Simulation summary

r²SCAN run on Ti2Ru3Al (space group P4/mmm), +3.6% biaxial strain in the (001) plane finished: atomic volume = 14.8 A^3/atom
DFT-LDA run on C15 ZrCo2 (space group Fd-3m), +1.6% uniaxial strain along [001] finished: atomic volume = 12.8 A^3/atom [experiment: unstrained ZrCo2 (Fd-3m): volume 13.89 Å³/atom (diffraction)]
GGA-PBEsol run on Si₄GeSn₃ (space group Pmm2), at a pressure of 0.5 GPa finished: atomic volume = 25.1 A^3/atom
GGA-PBEsol run on Rb₄IBr₃F₄ (space group Amm2) finished: atomic volume = 27.1 A^3/atom
MS1 run on InLuOSe₂ (space group P4/nmm) finished: atomic volume = 20.8 A^3/atom
r²SCAN run on Zn₂CaRbKSe₄ (space group Cm) finished: atomic volume = 27.5 A^3/atom
GGA-PBEsol run on Cu₃Ag₂KP₂ (space group R3̄m) finished: atomic volume = 18.2 A^3/atom
DFT-LDA run on SnHgAg₂S₄ (space group I4̄2m) finished: atomic volume = 23.3 A^3/atom
GGA-PBEsol run on ScMgNO (space group P4/mmm) finished: atomic volume = 10.5 A^3/atom
r2SCAN+D3(BJ)-ATM run on CdNa₂I₄ (space group Cmmm) finished: atomic volume = 35.7 A^3/atom
r2SCAN+SOC run on PbSi4C (space group Imm2), -1.2% uniaxial strain along [010] finished: atomic volume = 19.1 A^3/atom
rVV10 run on Ti2PtS3Se3 (space group P3m1) finished: atomic volume = 21.3 A^3/atom
r2SCAN+rVV10 run on ZnPbS₂ (space group Pmn2₁) finished: atomic volume = 25.3 A^3/atom
r²SCAN run on CdK₄N₂ (space group R3̄m) finished: atomic volume = 24.9 A^3/atom
optB88-vdW run on Mg₅BaP₄ (space group P3̄m1) finished: atomic volume = 22.6 A^3/atom
DFT-LDA run on AlPt₆Ta (space group P4/mmm) finished: atomic volume = 14.8 A^3/atom